First-principles data

| compound | symmetry | case | functional | result | measured |
|---|---|---|---|---|---|
| Ba2Ca2As2O | I4/mmm | - | r2SCAN+rVV10 | calculated smallest valence-to-conduction band gap at the same k-point 0.804 eV | - |
| AlB4N5 | Imm2 | - | SCAN | calculated smallest valence-to-conduction band gap at the same k-point 3.883 eV | - |
| ordered Mg0.5Zn0.5Te | Pmn21, no. 31 | +3% uniaxial strain along [100], other dimensions held | DD-RSH-CAM | calculated smallest valence-to-conduction band gap at the same k-point 2.675 eV | - |
| InAl4As4Sb | I-4m2 | +1.6% biaxial strain in the (001) plane | LAK | calculated smallest valence-to-conduction band gap at the same k-point 1.656 eV | - |
| GaNbO4 | C2/m, no. 12 | - | HSE06 hybrid DFT | calculated smallest valence-to-conduction band gap at the same k-point 5.547 eV | - |
| anatase TiO2 | I41/amd | +3.38% shear strain between [001] and [100] | HSE06 hybrid DFT | calculated smallest valence-to-conduction band gap at the same k-point 4.026 eV; harmonic mean of the directional hole effective masses 1.424 m₀; strain energy 2.125 meV per atom; τ_shear 1.827 GPa | unstrained TiO2 (anatase, I41/amd): smallest direct gap 3.5 eV, hole mass 0.8 m_e |
| CH4N2O | P21212 | at 1 GPa | HISS | calculated smallest valence-to-conduction band gap at the same k-point 7.990 eV; harmonic mean of the directional hole effective masses 3.234 m₀ | - |
| rutile HfO2 | - | - | DFT (PBEsol) | calculated smallest valence-to-conduction band gap at the same k-point 3.886 eV | HfO2 (monoclinic, P21/c): smallest direct gap 5.61 eV (powder, 300 K, diffuse reflectance) |
| Rb4ZrTiP4 | I222, no. 23 | - | DFT-LDA | calculated smallest valence-to-conduction band gap at the same k-point 0.470 eV | - |
| SrB2S4 | R-3, no. 148 | +2% biaxial strain in the (0001) plane | HSE06 hybrid DFT | calculated smallest valence-to-conduction band gap at the same k-point 4.029 eV; harmonic mean of the directional hole effective masses 1.839 m₀; strain energy 5.161 meV per atom; avg. in-plane stress (+ = tension) 1.768 GPa | - |
| orthorhombic LaTaO4 | - | - | optB88-vdW | calculated smallest valence-to-conduction band gap at the same k-point 3.510 eV | - |
| theta-Al2O3 | - | +1.2% uniaxial strain along [100] | WC | calculated smallest valence-to-conduction band gap at the same k-point 4.867 eV | unstrained Al2O3 (α (corundum), R-3c): band gap 9.0 eV (approximate value) |
| BaCaMg4Sb4 | Cmme, no. 67 | - | HSE06 hybrid DFT | calculated smallest valence-to-conduction band gap at the same k-point 0.785 eV | - |
| K2ZrF6 | P-62m, no. 189 | on the lattice of K2UF6 | DFT (PBEsol) | calculated smallest valence-to-conduction band gap at the same k-point 6.516 eV | - |
| Sr2SI2 | R-3m, no. 166 | - | DD-RSH-CAM | calculated smallest valence-to-conduction band gap at the same k-point 5.522 eV | - |
| C4H3BrN2 | P21/c | at 2 GPa | DD-PBE0 | calculated smallest valence-to-conduction band gap at the same k-point 5.467 eV | - |
| C10H8 | P21/c | at 1.5 GPa | B3PW91 | calculated smallest valence-to-conduction band gap at the same k-point 4.269 eV | C10H8 (P21/c) at ambient pressure: optical gap 3.9 eV (lowest singlet exciton) |
| SiP2O7 | P63/m, no. 176 | - | HSE06@PBE | calculated smallest valence-to-conduction band gap at the same k-point 8.129 eV | - |
| WMoAs2Br2 | P3m1, no. 156 | - | DSH | calculated smallest valence-to-conduction band gap at the same k-point 1.360 eV | - |
| C5H4N2O3S2 | P-1, no. 2 | at 4 GPa | HISS | calculated smallest valence-to-conduction band gap at the same k-point 3.468 eV; harmonic mean of the directional hole effective masses 1.399 m₀ | - |
| C3H6CrN2O6 | P21/m | at 1 GPa | HSE06 hybrid DFT | calculated smallest valence-to-conduction band gap at the same k-point 2.828 eV | - |
| Y4GaAlN6 | C2/m, no. 12 | on the lattice of Y4GaScN6 | mBEEF | calculated smallest valence-to-conduction band gap at the same k-point 2.048 eV | - |
| Ga2AlN3 | P3m1, no. 156 | -2% biaxial strain in the (0001) plane | rVV10 | calculated smallest valence-to-conduction band gap at the same k-point 2.474 eV | Ga2AlN3 (alloy, P63mc): band gap 4.09 eV (film, photoluminescence peak) |
| Zn7PbSe7Te | P3m1, no. 156 | - | GLLB-SC | calculated smallest valence-to-conduction band gap at the same k-point 1.245 eV | - |